crystal & space group & functional & result & expt. \\
\hline
ZrCl3 & P63/mcm & LAK & lattice constant a 6.386 Å; lattice constant c 6.112 Å & a = 6.384, c = 6.134 Å (powder, Guinier X-ray diffraction) \\
RhSb3 & Im-3 & revTPSS & lattice constant a 9.258 Å & a = 9.232 Å (skutterudite, 298 K) \\
skutterudite Os₄LaSb₁₂ & - & revTPSS & lattice constant a 9.307 Å & a = 9.303 Å (X-ray diffraction) \\
delafossite CuFeO2 & R-3m & HSE06+D3 & lattice constant a 3.008 Å; lattice constant c 17.134 Å & a = 3.034, c = 17.169 Å (powder, X-ray diffraction) \\
HoNiSb & F-43m & revTPSS & lattice constant a 6.241 Å & a = 6.262 Å (powder) \\
inverse spinel NiFe2O4 & Imma & AM05 & lattice constant a 5.784 Å; lattice constant b 5.851 Å; lattice constant c 8.165 Å & - \\
sodium antimonide NaSb & No. 14 & revTPSS & lattice constant a 6.784 Å; lattice constant b 6.361 Å; lattice constant c 12.466 Å; cell angle β 117.38 degrees & a = 6.8, b = 6.34, c = 12.48 Å (experimental cell quoted from Crystal Structures 1, on the paper's own axes) \\